Computed values

We ran PBE on Cu<sub>2</sub>NiO<sub>4</sub> in No. 74 (-1% (001) biaxial strain) and found that its volume is 10.1 Å³ per atom.
We ran PBE0@PBE on InGaSe<sub>2</sub> in No. 187 and found that its theoretical band gap is 1.74 eV.
When hexagonal BN (+2% [1-100] uniaxial strain, lateral dimensions fixed) is calculated with GW (G0W0 from PBE), the theoretical band gap is 4.94 eV. In experiments on unstrained BN (hexagonal, P63/mmc), the band gap is 6.0 eV (direct).
We ran PBEsol on AlInO<sub>3</sub> in No. 161 (-0.8% (0001) biaxial strain) and found that its lattice constant a is 5.109 Å, its lattice constant c is 13.42 Å, its density is 6.234 g/cm³, its mean distance to the nearest neighbour is 1.927 Å, its shortest distance from In to its first shell of neighbours is 2.096 Å and its longest distance from In to its first shell of neighbours is 2.278 Å.
We ran PBE on Zn<sub>2</sub>HgTe<sub>3</sub> in No. 44 and found that its formation energy is -0.36 eV per atom.
We ran PBEsol on rutile-type MgF<sub>2</sub> ((001) plane strained biaxially by +2%, remaining dimensions unchanged) and found that its mean electronic relative permittivity is 2.021, its long-wavelength refractive index (mean over directions) is 1.421 and its birefringence (extraordinary less ordinary index) is 0.012. Experimentally, unstrained MgF2 (P42/mnm) has a refractive index of 1.378 (293 K) and a size of the birefringence of 0.012 (single crystal, green light, optically positive). Experimentally, unstrained MgF2 (rutile, P42/mnm) has an electronic permittivity of 1.91.
We ran PBEsol on C40 VSi<sub>2</sub> (-2.4% uniaxial strain parallel to [11-20]) and found that its density of states within about 0.2 eV of the Fermi level is 0.588 states/eV per atom, its energy relative to the unstrained cell is 9.074 meV/atom and its uniaxial stress, positive in tension is -9.688 GPa.
We ran PW91 on L12 Ni3Pt in Pm-3m and found that its volume is 12.2 Å³ per atom.
When a freestanding sheet of ScCl<sub>3</sub> is calculated with r2SCAN, the electron affinity is 4.23 eV.
When NiCu<sub>3</sub>Al<sub>4</sub> in No. 123 (-0.75% (110) biaxial strain) is calculated with PBEsol, the lattice constant a is 2.933 Å, the lattice constant c is 11.58 Å, the density is 5.957 g/cm³, the mean distance to the nearest neighbour is 2.505 Å, the shortest distance from Al to its first shell of neighbours is 2.471 Å and the longest distance from Al to its first shell of neighbours is 2.953 Å.
When YSc<sub>2</sub>GaN<sub>4</sub> in No. 8 (at a pressure of 12 GPa) is calculated with PBEsol, the volume is 11.0 Å³ per atom.
We ran MACE-MPA-0 (machine-learned potential) on tetragonal perovskite BaTiO<sub>3</sub> ((100) plane strained biaxially by +1%, remaining dimensions unchanged) and found that its energy relative to the unstrained cell is 1.966 meV/atom and its mean in-plane stress, positive in tension is 2.264 GPa.
We ran PET-OMat-S (machine-learned potential) on PtPd2NiSi4 in Pm and found that its volume is 14.4 Å³ per atom.
When SnSiGe<sub>2</sub> in No. 122 (-3% (001) biaxial strain) is calculated with PBEsol, the strain normal to the (001) plane is 2.527 %.
When InGaO<sub>2</sub> in No. 160 is calculated with PBE+D3(BJ), the formation energy is -1.24 eV per atom.
We ran PW91 on TiNiCuZn in No. 99 (remark: doubtful: it includes the strain energy of another functional's geometry) and found that its formation energy is -0.24 eV per atom.
We ran SCAN on LaCu<sub>2</sub> in No. 191 (remark: doubtful: it includes the strain energy of another functional's geometry) and found that its formation energy is -0.24 eV per atom.
When MgNiF<sub>4</sub> in No. 65 is calculated with PBEsol, the density is 4.025 g/cm³, the mean distance to the nearest neighbour is 1.989 Å, the lattice constant a is 6.518 Å, the lattice constant b is 6.567 Å, the lattice constant c is 3.065 Å and the mean distance from the Ni site to its 6 nearest neighbours is 1.999 Å.
When ScVSi<sub>2</sub>S<sub>2</sub> in No. 99 is calculated with revTPSS, the theoretical band gap is 0.00 eV.
We ran r2SCAN on Ba<sub>3</sub>Sn<sub>2</sub>O<sub>7</sub> in No. 139 and found that its formation energy is -2.59 eV per atom.
When Mg<sub>4</sub>GdCu in No. 65 is calculated with PBE+U, the formation energy is -0.11 eV per atom.
We ran SevenNet-l3i5+D3(BJ) (machine-learned potential) on Na<sub>2</sub>TaNbO<sub>6</sub> in No. 99 and found that its formation energy is -2.55 eV per atom.
When WMo6C7 in Cm is calculated with PBE, the shortest distance from W to its first shell of neighbours is 2.197 Å and the longest distance from W to its first shell of neighbours is 2.202 Å.
We ran PBEsol on wurtzite ZnO in P63mc and found that its bulk modulus is 145 GPa. As measured, it has a bulk modulus of 142.6 GPa (wurtzite, x-ray diffraction under pressure).
We ran LDA on MoReS<sub>2</sub>Se<sub>2</sub> in No. 187 and found that its magnetic moment is 0.00 μB per atom.
When Ni4AlAs3 in P-6m2 (-1.5% uniaxial strain along [0001]) is calculated with PBE, the theoretical band gap is 0.00 eV.
We ran PBE on TaNb<sub>3</sub>P<sub>4</sub> in No. 12 and found that its volume is 16.4 Å³ per atom.
When Li<sub>3</sub>OBr in No. 221 (constrained to the Li<sub>3</sub>OCl lattice) is calculated with LDA, the lowest optical phonon at the zone centre (negative if imaginary) is 197.7 cm⁻¹.
We ran PBEsol on L21 AuAgZn<sub>2</sub> ((001) plane strained biaxially by +2.4%, remaining dimensions unchanged) (remark: without LO-TO splitting) and found that its highest zone-center phonon is 137 cm⁻¹.
We ran MACE-MPA-0 (machine-learned potential) on HfZr<sub>2</sub>GeO<sub>8</sub> in No. 38 and found that its formation energy is -3.01 eV per atom.
When NbWO<sub>4</sub> in No. 65 (+1.5% [100] uniaxial strain, lateral dimensions fixed) is calculated with PBE, the theoretical band gap is 0.00 eV.
When orthorhombic Ba<sub>2</sub>SiO<sub>4</sub> (at a pressure of 1.5 GPa) is calculated with PBEsol, the longest distance from O to its first shell of neighbours is 1.653 Å and the change in volume is -1.847 %.